First-principles data

When H2TaNbO6 in R-3 is calculated with r2SCAN+rVV10, the me* is 0.56 m₀.
When orthorhombic AlB₂N₃ in Fmm2 (at 2 GPa) is calculated with DFT-LDA, the atomic volume is 9.2 Å3/atom.
When TaNbBi2 in Imm2 is calculated with PET-MAD-S 1.6+D3(BJ) (machine-learned potential), the atomic volume is 22.5 Å3/atom.
When trigonal HfSSe in P3m1 (+1.5% shear strain between [1-100] and [11-20]) is calculated with HSE06 hybrid DFT, the computed minimum vertical band gap is 2.303 eV.
When hexagonal CaCo₆B₄ in P6/mmm is calculated with DFT (PBE), the magnetization M is 0.06 μ_B/atom.
When monoclinic Au₃Ag₂Sn in C2/m (-1.5% biaxial strain in the (001) plane) is calculated with r2SCAN meta-GGA, the atomic volume is 18.3 Å3/atom.
We ran DFT (PBEsol) on Mo₆Co₇ mu phase and found that its N(E) within ~0.4 eV of EF is 1.177 states/eV per atom, its near-EF spin polarization is -4.88 % and its largest on-site spin moment is 0.942 μB.
We ran DFT (PBEsol) on monoclinic NaOH in P2₁/m (+0.75% biaxial strain in the (010) plane) and found that its maximum distance from H to its first-shell neighbors is 0.978 Å and its strain component in the direction normal to (010) is -0.219 %.
We ran DFT (PBE) on rhombohedral Fe₅Ni in R3̄m and found that its magnetization M is 2.30 μ_B/atom.
When Sn2GeSi5 in Cmm2 is calculated with DFT (PBEsol), the heat of formation is 0.11 eV per atom.
When monoclinic Si₇C in C2/m (+2.25% biaxial strain in the (001) plane) is calculated with DFT (PBEsol), the atomic volume is 17.7 Å3/atom.
When NbN in Fm-3m is calculated with DFT (PBE), the atomic volume is 10.8 Å3/atom. Measurements on it find a volume of 10.52 Å³/atom (diffraction).
We ran PET-OMAD-S (machine-learned potential) on monoclinic Nb₃Co₃SnGeSi₂ in Pm (+1% uniaxial strain along [100]) and found that its atomic volume is 15.2 Å3/atom.
We ran DFT (PBEsol) on alpha-Si₃N₄ (-3% uniaxial strain along [1-100]) and found that its atomic volume is 10.4 Å3/atom. Experiment gives unstrained Si3N4 (P31c) a volume of 10.49 Å³/atom (diffraction).
When ilmenite-type MgSnO3 in R-3 is calculated with r2SCAN meta-GGA, the C33 is 247.0 GPa, the C44 is 76.52 GPa, the VRH Poisson's ratio is 0.275, the longitudinal sound velocity vl (polycrystalline) is 6.970 km s⁻¹, the transverse sound velocity vt of the polycrystalline aggregate is 3.882 km s⁻¹ and the elastic Debye temperature θD is 573.7 K.
We ran SevenNet-l3i5 (machine-learned potential) on cubic Si₃C₅ in P4̄3m (-0.75% biaxial strain in the (001) plane) and found that its E_strained − E_unstrained is 1.321 meV atom⁻¹ and its average in-plane stress (tensile positive) is -3.026 GPa.
When orthorhombic Ta₂O₅ in Cmmm is calculated with SevenNet-0 (machine-learned potential), the relative total energy (Pmmn phase taken as zero) is 0.030 meV atom⁻¹.
We ran DFT (PBEsol) on monoclinic Mn₂IrCo in C2/m (at 2.5 GPa) (remark: not the ground state) and found that its maximum distance from Ir to its first-shell neighbors is 2.553 Å and its volume change is -0.841 %.
When hexagonal KAu₅ in P6/mmm is calculated with DFT (PBEsol), the mass per unit volume is 13.65 g/cc, the mean nearest-neighbor separation is 2.855 Å, the lattice parameter a is 5.674 Å, the c is 4.469 Å and the ⟨dNN⟩ (K site, 18-fold coordination) is 3.499 Å. In experiments on it, a = 5.663, c = 4.483 Å (diffraction).
When trigonal Cu₄ScGa₃O₈ in P3̄m1 is calculated with DFT (PBEsol), the me* is 0.50 m₀.
When rhombohedral ScInGa₂O₆ in R3 is calculated with LAK, the computed band-gap energy is 3.77 eV.
We ran optB88-vdW on monoclinic Ge₃Bi₂Se₃Te₃ in C2/m and found that its N(E) within ~0.4 eV of EF is 0.226 states/eV per atom.
When monoclinic ScCu₃Al₂O₆ in C2/m is calculated with DFT (PBEsol), the mass per unit volume is 4.969 g/cc, the mean nearest-neighbor separation is 1.871 Å, the lattice parameter a is 5.139 Å, the b lattice parameter is 8.902 Å, the c is 5.887 Å and the β angle of the conventional unit cell is 106.9 °.
When orthorhombic TaW in Cmme (-0.5% biaxial strain in the (100) plane) is calculated with PET-OMAD-S (machine-learned potential), the atomic volume is 16.5 Å3/atom.
When monoclinic Cs₄Co₂O₅ in C2/c is calculated with PBE+U, the largest on-site spin moment is 2.880 μB.
We ran r2SCAN+rVV10 on tetragonal Fe₄STe₃ in I4mm (at 6 GPa) and found that its N(E) within ~0.2 eV of EF is 0.523 states/eV per atom, its near-EF spin polarization is 20.77 % and its largest on-site spin moment is 2.286 μB.
When rhombohedral In₃Al₂P₅ in R3m is calculated with DFT (PBE), the heat of formation is -0.36 eV per atom.
When orthorhombic AlTaO₄ in Pbcn (-0.8% biaxial strain in the (010) plane) is calculated with DFT (PBEsol), the E_strained − E_unstrained is 1.824 meV atom⁻¹ and the average in-plane stress (tensile positive) is -3.614 GPa.
When trigonal GeSi₂ in P3̄m1 (-2.4% uniaxial strain along [1-100]) is calculated with GFN1-xTB (tight binding) (remark: doubtful: the gap is so narrow that the bands may be inverted), the hole effective mass (harmonic mean over directions) is 0.237 m₀.
We ran DFT (PBEsol) on Sc4AlN5 in Immm (+0.8% biaxial strain in the (010) plane) and found that its maximum distance from N to its first-shell neighbors is 2.262 Å and its strain component in the direction normal to (010) is -0.462 %.
When rhombohedral AlSb in R3̄m (at 4 GPa) is calculated with DFT-LDA (remark: without LO-TO splitting), the highest Γ-point phonon frequency is 207 1/cm. In experiments on AlSb (F-43m) at ambient pressure, the highest zone-centre phonon is 319 cm⁻¹ (infrared reststrahlen reflectivity).
When tetragonal Li₂MgZrO₄ in I4̄m2 is calculated with r2SCAN meta-GGA, the lattice parameter a is 4.209 Å, the c is 8.955 Å, the mass per unit volume is 4.050 g/cc, the mean nearest-neighbor separation is 2.095 Å, the shortest center-to-vertex distance in the Li coordination polyhedron is 2.108 Å and the maximum distance from Li to its first-shell neighbors is 2.362 Å.